Calculated properties

formula, symmetry, case, functional, remark, result, observed
Al₅As₂Sb₃, I4̄m2, (001) in-plane biaxial strain of +1%, PBE+D3(BJ), -, E(ε) − E(0) 1.500 meV/atom; avg. in-plane stress (+ = tension) 0.893 GPa, -
Hf₂Ta₂Fe₂C, I4̄m2, -, PBE, -, largest atomic spin magnetic moment 0.040 Bohr magnetons, -
ZrSeTe, -, sheet, MS2, -, E_vac − EF 4.93 eV, -
K2NiF4-type Ca₂SiO₄, -, (110) in-plane biaxial strain of +1%, MACE-MPA-0 (machine-learned potential), -, volume per atom 11.1 A^3/atom, unstrained Ca2SiO4 (P21/c): volume = 12.32 Å³/atom (diffraction)
HgSnCO, R3m, -, PBE, -, E_f 0.13 eV/atom, -
Pt₆GaAs, P4/mmm, -, LDA, doubtful: it includes the strain energy of another functional's geometry, E_f -0.19 eV/atom, -
rutile FeF₂, -, -, r2SCAN, -, calculated band gap Eg 1.22 eV, -
Sr₂HfTiO₆, Amm2, (010) in-plane biaxial strain of -1.6%, PBE, -, reciprocal of the direction-averaged inverse hole effective mass 1.227 mₑ, -
Mn₂AlP, P2₁, -, LAK, -, net magnetic moment μ 1.04 μB/atom, -
Rb₃AgO₂, R3̄c, -, PBE, -, E_f -0.90 eV/atom, -
rutile MoO2, P42/mnm, -, PBE+D3(BJ)-ATM, -, DOS within ~0.2 eV of EF 0.317 states/eV per atom; spin polarisation of the electronic states near the Fermi level 59.91 %; largest atomic spin magnetic moment 1.127 Bohr magnetons, -
Ba3SnTi2O9, P4/mmm, at 15 GPa, PBEsol, -, volume per atom 12.1 A^3/atom, -
CdSiN₂, P3m1, -, optB88-vdW, -, E_f -0.21 eV/atom, -
La₂YSc₃O₉, P3̄m1, -, MACE-MPA-0 (machine-learned potential), -, E_f -3.41 eV/atom, -
NaBiRu₂O₆, P4mm, -, revTPSS, doubtful: it includes the strain energy of another functional's geometry, E_f -1.04 eV/atom, -
IrCo₂CuAl₂, P4̄m2, -, PET-OMat-S (machine-learned potential), without LO-TO splitting, top zone-centre optical mode 394 1/cm, -